[DFT-HSE06] In2Ga2Al3Sb7 (Imm2), neutral Ga_{In}, supercell of 28 atoms: computed largest spacing between adjacent energy levels near the Fermi level = 1.046 eV, computed E_LUMO − E_HOMO = 1.046 eV
[DD-PBE0] Y2C3N6 (P-1), Ir substituting for Y, 1 in 6: computed largest spacing between adjacent energy levels near the Fermi level = 3.026 eV, computed E_LUMO − E_HOMO = 3.026 eV
[DFT-HSE06] NaTl2MnCl6 (I4/m): computed largest spacing between adjacent energy levels near the Fermi level = 1.804 eV, computed E_LUMO − E_HOMO = 1.722 eV, maximum spin magnetic moment on a single atom = 3.825 μ_B
[DFT-HSE06] GeSi5 (Amm2): computed largest spacing between adjacent energy levels near the Fermi level = 0.952 eV, computed E_LUMO − E_HOMO = 0.952 eV
[DFT-r2SCAN] cubic ZnTe, P_{Zn}, substitution level 1/16 (remark: doubtful: the cell's symmetry or starting geometry may have kept it from a lower structure): computed largest spacing between adjacent energy levels near the Fermi level = 0.730 eV, computed E_LUMO − E_HOMO = 0.000 eV [observed: undoped ZnTe (F-43m): band gap = 2.26 eV (298 K)]
[revPBE0] In7PAsSb5 (P1), neutral As-on-Sb antisite (site 3 of 5), 28-atom cell: computed largest spacing between adjacent energy levels near the Fermi level = 0.754 eV, computed E_LUMO − E_HOMO = 0.754 eV
[DFT-PBEsol] CaLa2Se4 (I-42d), I_{Se}, substitution level 1/16: computed largest spacing between adjacent energy levels near the Fermi level = 1.599 eV, computed E_LUMO − E_HOMO = 0.000 eV
[DFT-HSE06] Ga6Al2NP7 (Cm): computed largest spacing between adjacent energy levels near the Fermi level = 0.527 eV, computed E_LUMO − E_HOMO = 0.527 eV
[DFT-PBEsol] monoclinic YNbO4, Si_{Nb}, substitution level 1/4: computed largest spacing between adjacent energy levels near the Fermi level = 3.520 eV, computed E_LUMO − E_HOMO = 0.000 eV [observed: undoped YNbO4 (C2/c): band gap = 4.1 eV]
[N12-SX] Mn4SnO8 (C2/m) (remark: not the ground state): computed largest spacing between adjacent energy levels near the Fermi level = 2.581 eV, computed E_LUMO − E_HOMO = 2.581 eV, maximum spin magnetic moment on a single atom = 3.623 μ_B
[DFT-HSE06] ScZn2BiO6 (R3), neutral V_{O} (site 2 of 2), supercell of 40 atoms: computed largest spacing between adjacent energy levels near the Fermi level = 1.665 eV, computed E_LUMO − E_HOMO = 1.665 eV
[SCAN+rVV10] InGa6As7 (Imm2): computed largest spacing between adjacent energy levels near the Fermi level = 0.415 eV, computed E_LUMO − E_HOMO = 0.415 eV
[DFT-HSE06] Bi4Sb2SeTe8, Cd substituting for Sb in a sheet, 1 in 4: computed largest spacing between adjacent energy levels near the Fermi level = 1.074 eV, computed E_LUMO − E_HOMO = 0.000 eV
[DFT-HSE06] Ga2Al2P3As (P1), neutral As_{P} (site 5 of 6), supercell of 32 atoms: computed largest spacing between adjacent energy levels near the Fermi level = 2.046 eV, computed E_LUMO − E_HOMO = 2.046 eV
[GW (G0W0@r2SCAN)] W2MoTe6 (P3m1), neutral Mo-on-W antisite (site 1 of 2), 36-atom cell: computed largest spacing between adjacent energy levels near the Fermi level = 1.248 eV, computed E_LUMO − E_HOMO = 1.248 eV
[DFT-HSE06] Pt3TeSe5, sheet: computed largest spacing between adjacent energy levels near the Fermi level = 1.772 eV, computed E_LUMO − E_HOMO = 1.772 eV
[r2SCAN+rVV10] BaTiV2O8 (C2/m), As_{O} (site 1 of 3), substitution level 1/32: computed largest spacing between adjacent energy levels near the Fermi level = 1.190 eV, computed E_LUMO − E_HOMO = 0.000 eV
[evGW@r2SCAN] Sr5CaO6 (C2/m): computed largest spacing between adjacent energy levels near the Fermi level = 5.288 eV, computed E_LUMO − E_HOMO = 5.288 eV
[PBE0] chalcopyrite CuBSe2 (I-42d), S substituting for Se, 1 in 16: computed largest spacing between adjacent energy levels near the Fermi level = 3.070 eV, computed E_LUMO − E_HOMO = 3.070 eV
[SCAN] ZrMoO5 (C2/c): computed largest spacing between adjacent energy levels near the Fermi level = 2.450 eV, computed E_LUMO − E_HOMO = 2.450 eV
[DFT-HSE06] Li2ThTl2S4 (C2/m): computed largest spacing between adjacent energy levels near the Fermi level = 2.629 eV, computed E_LUMO − E_HOMO = 2.629 eV
[DFT (LDA)] Rb2LaBiSe4 (P2/m): computed largest spacing between adjacent energy levels near the Fermi level = 1.664 eV, computed E_LUMO − E_HOMO = 1.664 eV
[SCAN] Sr2P2O7 (C2/m), Sn substituting for P, 25% Sn: computed largest spacing between adjacent energy levels near the Fermi level = 4.299 eV, computed E_LUMO − E_HOMO = 0.000 eV
[DFT-HSE06] In3GaAl2P6 (Cm), neutral V_{P} (site 2 of 6), supercell of 36 atoms: computed largest spacing between adjacent energy levels near the Fermi level = 1.180 eV, computed E_LUMO − E_HOMO = 0.000 eV
[CAM-B3LYP] CuSiO3 (Pmma) (remark: not the ground state): computed largest spacing between adjacent energy levels near the Fermi level = 7.061 eV, computed E_LUMO − E_HOMO = 7.061 eV, maximum spin magnetic moment on a single atom = 0.779 μ_B [observed: CuSiO3 (dehydrated dioptase, R-3): band gap = 3.52 eV (powder, 300 K, UV-VIS reflectance)]
[HISS] tilasite (CaMgAsO4F), Bi_{Ca}, substitution level 1/4: computed largest spacing between adjacent energy levels near the Fermi level = 3.978 eV, computed E_LUMO − E_HOMO = 2.430 eV, net magnetic moment of the simulation cell (spin only) = 1 μ_B, maximum spin magnetic moment on a single atom = 0.286 μ_B
[HSEsol] Cs5CuSb2 (R-3m), neutral V_{Sb}, supercell of 32 atoms: computed largest spacing between adjacent energy levels near the Fermi level = 0.586 eV, computed E_LUMO − E_HOMO = 0.351 eV, net magnetic moment of the simulation cell (spin only) = 1 μ_B, maximum spin magnetic moment on a single atom = 0.062 μ_B
[DFT-HSE06] CdSe (Fm-3m), Na_{Cd}, substitution level 1/16: computed largest spacing between adjacent energy levels near the Fermi level = 0.521 eV, computed E_LUMO − E_HOMO = 0.000 eV [observed: undoped CdSe (hexagonal, P63mc): band gap = 1.7 eV]
[DFT-PBEsol] TiAuAl (F-43m), Zr_{Ti}, substitution level 1/8: computed largest spacing between adjacent energy levels near the Fermi level = 0.659 eV, computed E_LUMO − E_HOMO = 0.659 eV
[DFT-HSE06] AgNO3 (P21212): computed largest spacing between adjacent energy levels near the Fermi level = 3.838 eV, computed E_LUMO − E_HOMO = 3.838 eV
[DFT-PBEsol] NdB3O6 (C2/c), La_{Nd}, substitution level 1/4: computed largest spacing between adjacent energy levels near the Fermi level = 0.610 eV, computed E_LUMO − E_HOMO = 0.610 eV
[DFT-HSE06] Pb2CdSeTe2 (P-3m1), neutral Te vacancy, 24-atom cell: computed largest spacing between adjacent energy levels near the Fermi level = 0.461 eV, computed E_LUMO − E_HOMO = 0.326 eV